First-principles data

PET-OMat-S (machine-learned potential) run on LaScO3 (P-3m1) finished: average volume per atom = 14.0 Å³/atom [experimental value: LaScO3 (Pnma): volume = 13.31 Å³/atom (diffraction)]